We ran PET-MAD-S 1.6 (machine-learned potential) on gamma-CuBr in F4̄3m and found that its bulk elastic modulus is 53 GPa. When it is measured, the bulk modulus is 38.7 GPa.
We ran r2SCAN+SOC on tetragonal Ba₂TaPt₄Si₃ (barium tantalum platinum silicide) in P4̄m2 and found that its E_form is -0.74 eV per atom.
When monoclinic TlAsP₂S₆ in P2₁ is calculated with DFT-PBEsol, the m_e* is 0.44 m_e.
We ran WC on tetragonal W₂RuPt intermetallic in P4/mmm (keeping the W₂RuNi lattice) and found that its ⟨v_F⟩ is 6.832 10⁵ m/s.
When CO2 in P42/mnm (at 1 GPa) is calculated with sX-LDA, the m_e* is 0.67 m_e.
We ran DFT-PBEsol on monoclinic ordered Mo₀.₅W₀.₅Pt₂Si₃ in Pm (-3% biaxial (001) strain at constant perpendicular cell length) and found that its near-Fermi-level density of states (DOS, window half-width ≈ 0.4 eV) is 0.200 states/eV per atom, its strain-induced change in total energy is 46.33 meV atom⁻¹ and its average in-plane normal stress (+ tensile, − compressive) is -18.18 GPa.
When monoclinic Au₆Si₂O₇ in C2/m is calculated with DFT-HSE06 (remark: doubtful: it includes the strain energy of another functional's geometry), the E_form is -0.84 eV per atom.
When orthorhombic Co₆Mg₃Al₂Si (cobalt magnesium aluminum silicide) in Immm (under an applied pressure of 1.5 GPa) is calculated with DFT-r2SCAN, the near-Fermi-level density of states (DOS, window half-width ≈ 0.4 eV) is 0.409 states/eV per atom.
When trigonal Co₇SnAl₄ intermetallic in P3̄m1 is calculated with SevenNet-l3i5 (machine-learned potential), the E_form is -0.28 eV per atom.
When orthorhombic Ti₃Ta₂ZrGe₂Si in Amm2 is calculated with MACE-MPA-0 (machine-learned potential) (remark: without LO-TO splitting), the top zone-centre optical mode is 420 cm-1.
We ran PET-OMat-S (machine-learned potential) on Rh2CoPb in I4/mmm and found that its volume is 15.6 A^3/atom.
We ran DFT (LDA) on tetragonal LuLiF₄ and found that its volume is 11.0 A^3/atom.
When KGaSiS4 in C2 is calculated with DFT-HSE06, the volume is 26.1 A^3/atom.
We ran DFT-PBEsol on tetragonal Zn₄CsN₂As in P4/mmm and found that its second-order elastic constant C44 is 11.58 GPa, its ν_VRH is 0.306, its longitudinal acoustic velocity (polycrystalline average) is 3.909 km s⁻¹, its polycrystalline shear wave velocity is 2.066 km s⁻¹ and its elastic Debye temperature θ_D is 266.7 K.
When orthorhombic UFeS₃ (uranium iron sulfide) in Cmcm (uniaxial strain ε = +2.4% along [001]) is calculated with DFT-r2SCAN (remark: doubtful: it relaxed to a cell whose proportions differ from the given one's by over 8%), the magnetization M is 1.20 μ_B/atom.
When triclinic Al₃Sc₂SiGe in P1̄ (ordering with P1̄ symmetry, 100% of pairs unlike) is calculated with SevenNet-l3i5 (machine-learned potential), the polycrystalline shear wave velocity is 3.145 km s⁻¹ and the elastic Debye temperature θ_D is 403.1 K.
When tetragonal ordered Hg₀.₂₅Zn₀.₇₅Se in I4̄2m is calculated with DFT-r2SCAN, the volume is 24.1 A^3/atom.
When tetragonal Sn₂PbBi₂ intermetallic in I4/mmm (keeping the Sn₂HgBi₂ lattice) is calculated with r2SCAN+SOC (remark: doubtful), the near-Fermi-level density of states (DOS, window half-width ≈ 0.2 eV) is 0.473 states/eV per atom.
When monoclinic RbAuCl₄ (rubidium gold chloride) in C2/c is calculated with DFT-HSE06, the computed energy band gap is 3.22 eV. Measurements on it find an optical gap of 2.37 eV (layered ABX4 type, monoclinic, powder absorption spectroscopy).
We ran PET-OMAD-S (machine-learned potential) on rhombohedral B₇As₃Bi₄ in R3m and found that its Hill-averaged shear modulus G_H is 64.64 GPa, its E_VRH is 158.8 GPa, its second-order elastic constant C11 is 190.8 GPa, its second-order elastic constant C12 is 54.73 GPa, its second-order elastic constant C13 is 40.53 GPa and its second-order elastic constant C33 is 223.5 GPa.
When monoclinic Ba₂LuBiO₆ (barium lutetium bismuth oxide) in C2/m is calculated with sX-LDA (remark: doubtful: it includes the strain energy of another functional's geometry), the ΔE (vs. R3̄ phase) is -0.06 meV atom⁻¹.
When tetragonal AgCaTeF in P4/nmm (uniaxial strain ε = +1% along [001]) is calculated with DFT-HSE06 (remark: doubtful), the hole conductivity effective mass (directional harmonic mean) is 0.613 m_e.
When rhombohedral SiNH₆F in R3m (under an applied pressure of 1 GPa) is calculated with r2SCAN+D3(BJ), the volume is 9.2 A^3/atom.
When monoclinic C₂H₂N₄O₁₂ in P2₁/c (biaxial ε_∥ = +1.2%, (010) plane) is calculated with PET-OMat-S+D3(BJ) (machine-learned potential), the strain-induced change in total energy is 0.174 meV atom⁻¹ and the average in-plane normal stress (+ tensile, − compressive) is 0.179 GPa.